Relaxed structures from a DFT study of interstitial B in Y2O3 (Ia-3)

They can include metastable forms and reference structures, such as a clean host or a free molecule. Learned potentials proposed many of the starting structures, and made any amorphous part.

A periodic cell (BO48Y32, charge -3), relaxed in HSE06 with forces of up to 0.20 eV/Å left:
81
Lattice="0 0 -10.6087 0 10.6087 0 10.6087 0 0" pbc="T T T"
Y 5.322 0.064 -10.603
Y 8.01 2.368 -10.6
Y 10.587 10.508 -10.595
Y 2.708 8.289 -10.478
O 3.834 1.457 -9.554
O 6.831 3.978 -9.549
O 1.655 6.683 -9.379
O 8.951 9.336 -9.401
O 9.523 1.565 -9.184
O 1.09 3.863 -9.243
O 9.282 6.404 -9.199
O 6.394 6.865 -9.238
O 4.364 9.248 -9.16
O 6.671 1.123 -9.099
O 3.967 4.306 -9.11
O 1.429 9.685 -8.894
Y 0.034 8.04 -8.379
Y 5.319 2.724 -8.3
Y 7.651 5.391 -8.015
Y 3.046 0.078 -7.92
Y 8.275 0.083 -7.914
Y 2.331 5.295 -7.925
Y 0.021 2.688 -7.652
Y 5.337 8.007 -7.613
O 9.214 4.267 -6.856
O 3.939 6.396 -6.786
O 6.66 9.632 -6.755
O 1.408 1.121 -6.747
O 6.351 3.89 -6.695
O 1.012 6.825 -6.7
O 9.568 9.162 -6.672
O 4.287 1.582 -6.627
O 6.786 6.731 -6.371
O 9.148 1.435 -6.308
O 1.473 3.93 -6.338
O 3.823 9.276 -6.317
Y 10.582 5.314 -5.373
Y 0.011 0.027 -5.307
Y 7.941 3.028 -5.328
Y 5.284 5.352 -5.289
Y 2.623 7.628 -5.338
Y 7.947 8.358 -5.331
Y 5.285 0.037 -5.247
Y 2.632 2.354 -5.244
O 9.035 6.65 -4.37
O 6.787 1.419 -4.258
O 3.785 4 -4.239
O 1.481 9.225 -4.242
O 9.544 3.798 -3.958
O 1.396 6.257 -4.011
O 1.037 1.498 -3.893
O 6.629 4.255 -3.853
O 4.248 6.88 -3.914
O 6.348 9.164 -3.917
O 9.181 9.613 -3.909
O 3.9 1.083 -3.763
Y 10.54 7.875 -3.14
Y 5.259 2.709 -2.979
Y 8.258 5.251 -2.672
Y 7.665 0.036 -2.639
Y 2.917 5.52 -2.568
Y 2.245 10.591 -2.567
Y 0 2.684 -2.264
Y 5.326 8.008 -2.27
O 9.384 6.657 -1.572
O 9.207 1.127 -1.482
O 1.411 4.273 -1.514
O 6.682 6.38 -1.533
O 1.324 7.318 -1.475
O 3.932 9.616 -1.46
O 6.353 1.564 -1.375
O 4.26 3.893 -1.373
O 9.146 3.947 -1.062
O 6.801 9.3 -1.059
O 1.494 1.42 -1.034
O 3.977 6.742 -0.983
B 0.655 8.557 -0.976
Y 0.184 5.655 -0.181
Y 8.152 7.74 -0.112
Y 2.648 3.05 -0.002
Y 5.369 5.374 -0.009

A periodic cell (BO48Y32, charge -2, net moment 1 μB), relaxed in DD-RSH-CAM with forces of up to 0.32 eV/Å left:
81
Lattice="0 0 -10.6087 0 10.6087 0 10.6087 0 0" pbc="T T T"
Y 5.254 0.015 -10.585
Y 7.955 2.336 -10.576
Y 2.67 8.299 -10.598
O 3.776 1.393 -9.551
O 6.773 3.958 -9.556
O 1.498 6.658 -9.585
O 9.111 9.2 -9.578
O 9.563 1.446 -9.256
O 1.072 3.787 -9.256
O 6.375 6.807 -9.276
O 3.922 4.254 -9.169
O 9.237 6.352 -9.17
O 4.255 9.134 -9.219
O 1.364 9.535 -9.157
O 6.671 1.065 -9.102
Y 5.296 2.663 -8.315
Y 0.004 7.952 -8.34
Y 2.312 5.29 -7.996
Y 7.627 5.334 -7.993
Y 2.976 10.593 -7.972
Y 8.334 10.603 -7.976
Y 0.014 2.607 -7.651
Y 5.349 7.964 -7.637
O 1.423 1.071 -6.831
O 9.237 4.246 -6.841
O 3.968 6.325 -6.844
O 6.711 9.56 -6.795
O 4.28 1.467 -6.715
O 6.365 3.819 -6.709
O 1.062 6.774 -6.737
O 9.568 9.114 -6.719
O 9.143 1.396 -6.432
O 1.503 3.917 -6.401
O 6.824 6.697 -6.376
O 3.861 9.204 -6.403
Y 0.008 5.287 -5.351
Y 2.676 2.309 -5.344
Y 7.977 2.947 -5.323
Y 5.354 5.309 -5.329
Y 2.696 7.568 -5.349
Y 8.02 8.33 -5.285
Y 0.031 10.589 -5.276
Y 5.317 10.602 -5.321
O 6.696 1.438 -4.287
O 3.851 3.929 -4.296
O 9.151 6.649 -4.284
O 1.706 9.179 -4.302
O 1.154 1.55 -3.978
O 9.563 3.805 -3.966
O 1.457 6.242 -3.918
O 4.292 6.767 -3.945
O 6.345 9.133 -3.904
O 3.939 1.047 -3.843
O 6.699 4.258 -3.85
B 9.447 9.744 -3.431
Y 5.287 2.67 -3.037
Y 0.15 7.85 -2.944
Y 3.018 5.276 -2.681
Y 8.336 5.284 -2.685
Y 2.306 10.583 -2.701
Y 7.453 0.072 -2.55
Y 10.56 2.574 -2.365
Y 5.285 7.973 -2.302
O 9.11 9.242 -2.142
O 1.381 4.218 -1.525
O 6.703 6.359 -1.539
O 3.921 9.588 -1.487
O 9.117 1.202 -1.405
O 4.243 3.832 -1.406
O 9.625 6.627 -1.399
O 1.194 9.045 -1.382
O 6.265 1.564 -1.329
O 1.425 1.339 -1.091
O 9.112 3.919 -1.058
O 3.826 6.682 -1.071
O 6.616 9.215 -0.942
Y 8.026 7.668 -0.17
Y 10.47 10.482 -0.227
Y 2.623 2.97 -0.047
Y 5.321 5.322 -0.021
Y 10.605 5.255 -0.025

A periodic cell (BO48Y32, charge -3), relaxed in DD-RSH-CAM with forces of up to 0.10 eV/Å left:
81
Lattice="0 0 -10.6087 0 10.6087 0 10.6087 0 0" pbc="T T T"
Y 5.32 0.06 -10.602
Y 8.006 2.366 -10.601
Y 10.588 10.512 -10.589
Y 2.705 8.28 -10.482
O 3.84 1.458 -9.552
O 6.823 3.976 -9.548
O 1.647 6.68 -9.378
O 8.958 9.337 -9.394
O 9.516 1.566 -9.178
O 1.1 3.861 -9.235
O 9.277 6.412 -9.202
O 6.388 6.852 -9.229
O 4.359 9.247 -9.156
O 6.673 1.125 -9.107
O 3.964 4.302 -9.117
O 1.437 9.675 -8.888
Y 0.036 8.041 -8.378
Y 5.318 2.724 -8.306
Y 7.646 5.39 -8.015
Y 3.047 0.074 -7.92
Y 8.278 0.082 -7.916
Y 2.328 5.296 -7.928
Y 0.018 2.69 -7.646
Y 5.337 8.007 -7.607
O 9.213 4.269 -6.846
O 3.935 6.398 -6.779
O 1.408 1.123 -6.741
O 6.355 3.892 -6.699
O 1.02 6.818 -6.7
O 9.566 9.174 -6.673
O 6.666 9.627 -6.749
O 4.286 1.571 -6.636
O 6.78 6.734 -6.372
O 9.152 1.44 -6.312
O 1.467 3.929 -6.342
O 3.834 9.273 -6.318
Y 10.588 5.316 -5.373
Y 0.007 0.03 -5.302
Y 2.635 2.351 -5.253
Y 7.944 3.033 -5.325
Y 5.283 5.348 -5.293
Y 2.626 7.626 -5.335
Y 7.95 8.361 -5.332
Y 5.291 0.039 -5.25
O 9.048 6.657 -4.368
O 6.785 1.423 -4.255
O 3.796 3.991 -4.243
O 1.476 9.225 -4.243
O 9.541 3.811 -3.956
O 1.399 6.262 -4.014
O 1.043 1.499 -3.894
O 6.633 4.255 -3.859
O 4.246 6.868 -3.911
O 6.351 9.171 -3.915
O 9.175 9.611 -3.918
O 3.903 1.09 -3.778
Y 10.543 7.873 -3.138
Y 5.263 2.71 -2.984
Y 8.259 5.256 -2.671
Y 7.664 0.034 -2.636
Y 2.916 5.517 -2.57
Y 2.251 10.602 -2.574
Y 10.607 2.685 -2.261
Y 5.325 8.008 -2.269
O 9.383 6.651 -1.567
O 9.201 1.134 -1.475
O 1.411 4.277 -1.504
O 6.683 6.386 -1.525
O 1.312 7.318 -1.47
O 3.93 9.612 -1.456
O 6.351 1.554 -1.378
O 4.257 3.897 -1.378
O 9.143 3.941 -1.072
O 6.794 9.295 -1.062
O 1.493 1.43 -1.045
O 3.979 6.739 -0.991
B 0.651 8.553 -0.972
Y 0.179 5.656 -0.18
Y 8.152 7.74 -0.109
Y 2.649 3.053 -0.002
Y 5.367 5.375 -0.013

A periodic cell (BO48Y32, charge -2, atomic moments summing to 0.6 μB), relaxed in r2SCAN:
81
Lattice="0 0 -10.6087 0 10.6087 0 10.6087 0 0" pbc="T T T"
Y 5.325 0.059 -10.606
Y 8.008 2.353 -10.593
Y 2.654 3.03 -10.607
Y 5.354 5.327 -10.606
Y 0.023 10.572 -10.581
Y 2.776 8.253 -10.441
O 3.825 1.433 -9.55
O 6.834 3.954 -9.54
O 9.053 9.279 -9.466
O 1.572 6.688 -9.415
O 1.058 3.856 -9.258
O 9.547 1.525 -9.194
O 9.274 6.385 -9.182
O 6.39 6.846 -9.235
O 4.387 9.236 -9.152
O 6.69 1.095 -9.096
O 3.953 4.283 -9.1
O 1.423 9.611 -8.908
Y 5.32 2.693 -8.286
Y 0.021 7.998 -8.301
Y 7.648 5.355 -7.988
Y 8.292 0.038 -7.933
Y 3.039 0.054 -7.912
Y 2.316 5.29 -7.934
Y 0.018 2.667 -7.645
Y 5.33 7.985 -7.598
O 1.403 1.097 -6.759
O 9.217 4.246 -6.846
O 3.93 6.372 -6.794
O 6.672 9.608 -6.765
O 6.347 3.866 -6.682
O 1.007 6.797 -6.683
O 9.563 9.13 -6.667
O 4.286 1.557 -6.627
O 6.786 6.705 -6.363
O 9.134 1.405 -6.326
O 1.483 3.916 -6.348
O 3.827 9.254 -6.315
Y 10.585 5.275 -5.354
Y 0.011 0.017 -5.3
Y 5.292 0.022 -5.251
Y 7.94 3.003 -5.317
Y 5.286 5.332 -5.284
Y 2.631 7.611 -5.328
Y 7.932 8.334 -5.319
Y 2.64 2.342 -5.247
O 9.022 6.621 -4.347
O 1.482 9.21 -4.266
O 6.793 1.401 -4.249
O 3.784 3.987 -4.227
O 1.389 6.239 -3.988
O 1.041 1.489 -3.898
O 9.546 3.779 -3.941
O 4.253 6.862 -3.913
O 6.347 9.146 -3.911
O 9.18 9.596 -3.9
O 3.909 1.062 -3.765
O 6.643 4.254 -3.828
Y 10.533 7.856 -3.163
Y 5.27 2.69 -2.973
Y 8.267 5.263 -2.653
Y 7.666 0.024 -2.636
Y 2.938 5.482 -2.578
Y 2.277 10.572 -2.584
Y 0.009 2.667 -2.28
Y 5.326 7.99 -2.277
O 9.225 1.111 -1.472
O 1.408 4.267 -1.515
O 6.685 6.354 -1.509
O 9.407 6.729 -1.499
O 1.382 7.424 -1.499
O 3.962 9.592 -1.459
O 6.367 1.557 -1.369
O 4.259 3.863 -1.366
B 0.881 8.728 -1.166
O 1.504 1.398 -1.029
O 9.168 3.961 -1.032
O 3.978 6.707 -0.976
O 6.813 9.28 -1.042
Y 0.136 5.537 -0.148
Y 8.028 7.673 -0.052
